Calculations on orthorhombic Co4Ir2MoW (No. 38) (biaxially strained by -0.5% in the (001) plane) with DFT-r2SCAN yield a magnetization M of 0.41 μB/atom. With DFT (LDA), we obtain for monoclinic AsFO (No. 4) (initial structure: P1) a calculated lowest direct bandgap of 4.213 eV. Experimentally, AgAlS2 (I-42d) has a band gap of 3.19 eV (single crystal, 300 K, thermoreflectance). With DFT-HSE06, we obtain for AgAlS2 (R3m) a calculated band gap of 2.73 eV. With PET-OMat-S (machine-learned potential), we obtain for trigonal Al2InNP2 (No. 156) a cell volume per atom of 18.8 Å³/atom. Calculations on monoclinic Au4In4Se7Te (No. 6) with DFT-HSE06 yield a calculated lowest direct bandgap of 2.357 eV. Experimentally, GaRh (Pm-3m) has a volume of 13.55 Å³/atom (diffraction). Calculations on CsCl-type GaRh with DFT (LDA) yield a cell volume per atom of 13.2 Å³/atom. With r2SCAN+D3(BJ), we obtain for monoclinic Mo2NbS3SeTe2 (No. 8) an electronic DOS in a window of about ±0.2 eV centered on the Fermi energy of 0.313 states/eV per atom. Calculations on trigonal AsCuPZr2 (No. 156) (under 10 GPa pressure) with PET-OMAD-S (machine-learned potential) yield a cell volume per atom of 15.7 Å³/atom. Calculations on rhombohedral ordered LuTe0.5S0.5 (No. 160) with DFT-HSE06 (remark: without LO-TO splitting) yield a highest-frequency Γ mode without LO–TO splitting of 302 cm-1. Experiment gives CNb (Fm-3m) a zone-centre TO phonon of 17 THz (zone-centre optical mode, TO and LO not distinguished). With DFT-PBEsol, we obtain for B1 CNb (remark: without LO-TO splitting) a highest-frequency Γ mode without LO–TO splitting of 544 cm-1. Calculations on tetragonal AuIn4Pd5 (No. 123) (biaxially strained by +2% in the (100) plane) with DFT-r2SCAN yield an electronic DOS in a window of about ±0.2 eV centered on the Fermi energy of 0.326 states/eV per atom, an energy difference ΔE with respect to the unstrained lattice of 3.399 meV per atom and a mean biaxial stress (tension positive) of 1.789 GPa. With DFT-r2SCAN, we obtain for tetragonal Co4MoTi5 (No. 123) (biaxially strained by +1.5% in the (001) plane) an a of 3.077 Å, a lattice constant c of 14.52 Å, a theoretical density of 6.899 g cm⁻³, a nearest-neighbor distance averaged over all atoms of 2.595 Å, a min. Ti–1NN distance of 2.551 Å and a longest center-to-vertex distance in the Ti coordination polyhedron of 3.086 Å. Calculations on monoclinic C5FeSe5 (No. 15) (biaxially strained by +1% in the (100) plane) with DFT-HSE06 yield a calculated band gap of 2.23 eV. Calculations on rhombohedral CoF6Ga (No. 148) (under uniaxial strain of +1.5% in the [0001] direction) with v2-sregTM yield a magnetization M of 0.50 μB/atom. With DFT-r2SCAN, we obtain for tetragonal AlAuTe4Zn (No. 82) an electronic DOS in a window of about ±0.2 eV centered on the Fermi energy of 0.781 states/eV per atom. With PET-OMAD-S (machine-learned potential), we obtain for Zr3Bi2Sn (Cmcm) a formation enthalpy of -0.47 eV per atom.